Simulation summary

trigonal Al8As3P4Sb [P3m1, #156]; DFT-r2SCAN; atomic volume 22.4 Å^3/atom
orthorhombic CaN2Sn [Pmmn, #59]; HLE17; calculated electronic band gap 1.12 eV [expt.: CaN2Sn (R-3m): band gap 2.3 eV (UV-vis diffuse reflectance)]